{"compound": "magnesium bismuthide (Mg3Bi2)", "space_group": "Pn-3m", "experiment": "Mg3Bi2 (P-3m1): shear modulus 13.4 GPa (resonant ultrasound spectroscopy), Young's modulus 36 GPa (by resonant ultrasound spectroscopy)", "method": "SevenNet-0 (machine-learned potential)", "shear modulus (Hill average) [GPa]": 5.51, "Young's modulus (Hill average) [GPa]": 15.33, "elastic constant C11 [GPa]": 31.34, "elastic constant C12 [GPa]": 19.82, "elastic constant C44 [GPa]": 5.34}